First-principles data

r²SCAN gives intermetallic Nb₃Ru in Immm a unit cell dimension a of 3.221 angstrom, a length of lattice vector b of 4.540 angstrom, a lattice constant c of 9.177 angstrom, a crystallographic density Dx of 9.398 g/cm^3 and a mean nearest-neighbour (NN) spacing of 2.778 angstrom.
r²SCAN gives Ge2SiN4 in Imma (-0.75% biaxial strain in the (001) plane) a unit cell dimension a of 5.636 angstrom, a length of lattice vector b of 5.664 angstrom, a lattice constant c of 8.104 angstrom, a crystallographic density Dx of 5.889 g/cm^3, a mean nearest-neighbour (NN) spacing of 1.887 angstrom and a shortest center-to-vertex distance in the Si coordination polyhedron of 1.895 angstrom.
r²SCAN predicts that In₅N₂AsSb₂ in Cm has a unit cell dimension a of 13.77 angstrom, a length of lattice vector b of 4.051 angstrom, a lattice constant c of 10.18 angstrom, a crystallographic density Dx of 6.229 g/cm^3, a mean nearest-neighbour (NN) spacing of 2.357 angstrom and an angle β between the conventional lattice vectors a and c of 120.2 °.
r²SCAN predicts that orthorhombic PtGe (-0.75% (100) biaxial strain) has a unit cell dimension a of 5.826 angstrom, a length of lattice vector b of 3.690 angstrom, a lattice constant c of 6.069 angstrom, a crystallographic density Dx of 13.63 g/cm^3, a mean nearest-neighbour (NN) spacing of 2.485 angstrom and a shortest center-to-vertex distance in the Ge coordination polyhedron of 2.485 angstrom. Experiment gives PtGe (Pnma) a = 5.719, b = 3.697, c = 6.084 Å (diffraction, on the paper's own axes).
HSE predicts that lithium calcium iodide (Li₂CaI₄) in C2/m has a unit cell dimension a of 14.97 angstrom, a length of lattice vector b of 4.622 angstrom, a lattice constant c of 7.775 angstrom, a crystallographic density Dx of 3.558 g/cm^3, a mean nearest-neighbour (NN) spacing of 2.803 angstrom and an angle β between the conventional lattice vectors a and c of 103.1 °.
r²SCAN gives Na₂GeMoN₄ in I4̄ (uniaxial strain ∥ [001]: +0.8%) a unit cell dimension a of 5.219 angstrom, a lattice constant c of 8.323 angstrom, a crystallographic density Dx of 3.964 g/cm^3, a mean nearest-neighbour (NN) spacing of 2.000 angstrom, a shortest center-to-vertex distance in the Ge coordination polyhedron of 1.844 angstrom and a distance from germanium to the furthest atom in its first coordination sphere of 1.844 angstrom.
GGA-PBEsol gives strontium iron oxide (Sr₂FeO₃) in Immm a unit cell dimension a of 3.572 angstrom, a length of lattice vector b of 3.805 angstrom, a lattice constant c of 12.42 angstrom, a crystallographic density Dx of 5.490 g/cm^3 and a mean nearest-neighbour (NN) spacing of 2.104 angstrom.
r2SCAN+rVV10 gives In2GaF5 in I4mm a unit cell dimension a of 5.851 angstrom, a lattice constant c of 8.837 angstrom, a crystallographic density Dx of 4.328 g/cm^3, a mean nearest-neighbour (NN) spacing of 2.017 angstrom, a shortest center-to-vertex distance in the Ga coordination polyhedron of 1.792 angstrom and a distance from gallium to the furthest atom in its first coordination sphere of 1.868 angstrom.
r²SCAN predicts that intermetallic Mg₂AuAg in Fm3̄m has a unit cell dimension a of 6.559 angstrom, a crystallographic density Dx of 8.319 g/cm^3 and a mean nearest-neighbour (NN) spacing of 2.840 angstrom.
GGA-PBEsol predicts that lanthanum gold sulfide (LaAuS₂) in P2₁/m (uniaxial strain ∥ [100]: +3.6%) has a unit cell dimension a of 4.606 angstrom, a length of lattice vector b of 5.544 angstrom, a lattice constant c of 9.900 angstrom, a crystallographic density Dx of 5.391 g/cm^3, a mean nearest-neighbour (NN) spacing of 2.580 angstrom and a shortest center-to-vertex distance in the La coordination polyhedron of 2.854 angstrom.
r²SCAN predicts that K₂MgGeSe₄ in I4̄2m has a unit cell dimension a of 8.068 angstrom, a lattice constant c of 6.675 angstrom, a crystallographic density Dx of 3.753 g/cm^3, a mean nearest-neighbour (NN) spacing of 2.649 angstrom, a shortest center-to-vertex distance in the Mg coordination polyhedron of 2.612 angstrom and a distance from magnesium to the furthest atom in its first coordination sphere of 2.612 angstrom.
r²SCAN predicts that spinel ZnGa₂O₄ (uniaxial strain ∥ [111]: -0.5%) has a unit cell dimension a of 8.321 angstrom, a crystallographic density Dx of 6.198 g/cm^3, a mean nearest-neighbour (NN) spacing of 1.974 angstrom, a shortest center-to-vertex distance in the Ga coordination polyhedron of 1.988 angstrom, a distance from gallium to the furthest atom in its first coordination sphere of 1.991 angstrom and a strain averaged over the two transverse directions of 0.126 %. Experimentally, unstrained ZnGa2O4 (H1_1 (spinel type), Fd-3m) has a = 8.34 Å (diffraction). Experimentally, unstrained ZnGa2O4 (spinel, Fd-3m) has a density of 6.17 g/cm³ (single crystal).
r²SCAN gives CsCl-type RhIn a unit cell dimension a of 3.204 angstrom, a crystallographic density Dx of 10.99 g/cm^3, a mean nearest-neighbour (NN) spacing of 2.775 angstrom, a shortest center-to-vertex distance in the Rh coordination polyhedron of 2.775 angstrom and a distance from rhodium to the furthest atom in its first coordination sphere of 2.775 angstrom. In the lab, RhIn (Pm-3m) shows a = 3.196 Å.
r²SCAN predicts that Sr2CoIrIn4 in Amm2 has a unit cell dimension a of 7.819 angstrom, a length of lattice vector b of 4.374 angstrom, a lattice constant c of 11.17 angstrom, a crystallographic density Dx of 7.701 g/cm^3 and a mean nearest-neighbour (NN) spacing of 2.799 angstrom.
r²SCAN predicts that scandium aluminum germanide (ScAlGe) in I4/mmm has a unit cell dimension a of 3.950 angstrom, a lattice constant c of 13.73 angstrom, a crystallographic density Dx of 4.482 g/cm^3 and a mean nearest-neighbour (NN) spacing of 2.744 angstrom.
r²SCAN gives Pb₇STe₆ in R3̄m a unit cell dimension a of 4.564 angstrom, a lattice constant c of 78.17 angstrom, a crystallographic density Dx of 7.942 g/cm^3 and a mean nearest-neighbour (NN) spacing of 3.212 angstrom.
r²SCAN gives HfSeTe in F4̄3m a unit cell dimension a of 11.20 angstrom, a crystallographic density Dx of 7.287 g/cm^3 and a mean nearest-neighbour (NN) spacing of 2.749 angstrom.
HSE predicts that rubidium sodium selenide (RbNaSe) in P4/nmm has a unit cell dimension a of 4.878 angstrom, a lattice constant c of 7.884 angstrom, a crystallographic density Dx of 3.318 g/cm^3 and a mean nearest-neighbour (NN) spacing of 3.125 angstrom.
r²SCAN gives intermetallic Ca₂NiPtGa in Imm2 (under 3 GPa) a unit cell dimension a of 4.097 angstrom, a length of lattice vector b of 8.753 angstrom, a lattice constant c of 5.407 angstrom, a crystallographic density Dx of 6.914 g/cm^3, a mean nearest-neighbour (NN) spacing of 2.656 angstrom and a shortest center-to-vertex distance in the Ca coordination polyhedron of 2.965 angstrom.
HSE gives Ga₄AlP₄Sb in Imm2 (-1% (001) biaxial strain) a unit cell dimension a of 3.916 angstrom, a length of lattice vector b of 19.63 angstrom, a lattice constant c of 5.642 angstrom, a crystallographic density Dx of 4.223 g/cm^3, a mean nearest-neighbour (NN) spacing of 2.384 angstrom and a shortest center-to-vertex distance in the P coordination polyhedron of 2.355 angstrom.
r²SCAN gives intermetallic MgLaScCd in Imm2 a unit cell dimension a of 5.325 angstrom, a length of lattice vector b of 5.321 angstrom, a lattice constant c of 7.547 angstrom, a crystallographic density Dx of 4.979 g/cm^3, a mean nearest-neighbour (NN) spacing of 3.261 angstrom and an avg. distance from Cd to its 8 NNs of 3.262 angstrom.
HSE gives Pb2CdS2Se in P-3m1 a unit cell dimension a of 4.144 angstrom, a lattice constant c of 10.17 angstrom, a crystallographic density Dx of 7.358 g/cm^3 and a mean nearest-neighbour (NN) spacing of 2.895 angstrom.
GGA-PBEsol predicts that cubic Laves phase NdIr₂ has a unit cell dimension a of 7.530 angstrom, a crystallographic density Dx of 16.45 g/cm^3 and a mean nearest-neighbour (NN) spacing of 2.816 angstrom. Measurements on it find a = 7.605 Å (C15 Cu2Mg type).
r²SCAN gives SrPb3S4 in R-3m (-0.5% uniaxial strain along [1-100]) a unit cell dimension a of 4.226 angstrom, a lattice constant c of 41.65 angstrom, a crystallographic density Dx of 6.456 g/cm^3, a mean nearest-neighbour (NN) spacing of 2.990 angstrom, a shortest center-to-vertex distance in the S coordination polyhedron of 2.988 angstrom and a distance from sulfur to the furthest atom in its first coordination sphere of 3.015 angstrom.
r²SCAN gives Si in C2/m (uniaxial strain ∥ [100]: +1%) a unit cell dimension a of 13.97 angstrom, a length of lattice vector b of 3.841 angstrom, a lattice constant c of 6.316 angstrom, a crystallographic density Dx of 2.218 g/cm^3, a mean nearest-neighbour (NN) spacing of 2.340 angstrom and a shortest center-to-vertex distance in the Si coordination polyhedron of 2.313 angstrom. As measured, unstrained Si (cubic, Fd-3m) has a density of 2.33 g/cm³ (298 K).
r²SCAN predicts that SrMo₂Ge₂C in P4/mmm has a unit cell dimension a of 4.220 angstrom, a lattice constant c of 5.806 angstrom, a crystallographic density Dx of 7.015 g/cm^3, a mean nearest-neighbour (NN) spacing of 2.399 angstrom and an avg. distance from Ge to its 5 NNs of 2.641 angstrom.
r²SCAN predicts that strontium lanthanum tin oxide (SrLa₂SnO₆) in R3̄ (uniaxial strain ∥ [112̄0]: -1.5%) has a unit cell dimension a of 6.132 angstrom, a lattice constant c of 14.48 angstrom, a crystallographic density Dx of 6.198 g/cm^3, a mean nearest-neighbour (NN) spacing of 2.165 angstrom, a shortest center-to-vertex distance in the Sr coordination polyhedron of 2.437 angstrom and a distance from strontium to the furthest atom in its first coordination sphere of 2.467 angstrom.
r²SCAN predicts that lanthanum gallium aluminum germanide (La₂GaAl₂Ge) in Amm2 has a unit cell dimension a of 8.979 angstrom, a length of lattice vector b of 4.312 angstrom, a lattice constant c of 7.482 angstrom, a crystallographic density Dx of 5.436 g/cm^3, a mean nearest-neighbour (NN) spacing of 2.777 angstrom and an avg. distance from Ge to its 3 NNs of 2.492 angstrom.
GGA-PBEsol predicts that GeO₂ in I4₁/amd has a unit cell dimension a of 3.724 angstrom, a lattice constant c of 9.090 angstrom, a crystallographic density Dx of 5.513 g/cm^3 and a mean nearest-neighbour (NN) spacing of 1.876 angstrom. In the lab, GeO2 (amorphous) shows a density of 3.604 g/cm³.
r²SCAN predicts that titanium niobium cobalt silicide (TiNbCoSi₂) in I4̄m2 (under 2.5 GPa) has a unit cell dimension a of 3.701 angstrom, a lattice constant c of 10.96 angstrom, a crystallographic density Dx of 5.662 g/cm^3, a mean nearest-neighbour (NN) spacing of 2.450 angstrom, a shortest center-to-vertex distance in the Nb coordination polyhedron of 2.458 angstrom and a distance from niobium to the furthest atom in its first coordination sphere of 2.617 angstrom.
r2SCAN+D3(BJ) gives ZrSe2 in R-3m a unit cell dimension a of 3.789 angstrom, a lattice constant c of 18.98 angstrom, a crystallographic density Dx of 5.258 g/cm^3, a mean nearest-neighbour (NN) spacing of 2.690 angstrom and an avg. distance from Zr to its 6 NNs of 2.690 angstrom. Experiment gives ZrSe2 (hexagonal, P-3m1) a density of 5.48 g/cm³.
GGA-PBEsol predicts that barium titanium sulfide (Ba₃Ti₂S₆) in I4/mmm (+0.5% (001) biaxial strain) has a unit cell dimension a of 4.743 angstrom, a lattice constant c of 24.18 angstrom, a crystallographic density Dx of 4.275 g/cm^3, a mean nearest-neighbour (NN) spacing of 2.558 angstrom, a shortest center-to-vertex distance in the Ba coordination polyhedron of 3.107 angstrom and a distance from barium to the furthest atom in its first coordination sphere of 3.800 angstrom.